olivine-type Mn2SiS4: theory against experiment

Volume
- calculated, r2SCAN+rVV10: 19.39 Å³/atom
- calculated, r²SCAN: 19.69 Å³/atom
- calculated, HSEsol: 19.4 Å³/atom
- expt.: 20.00 Å³/atom (diffraction)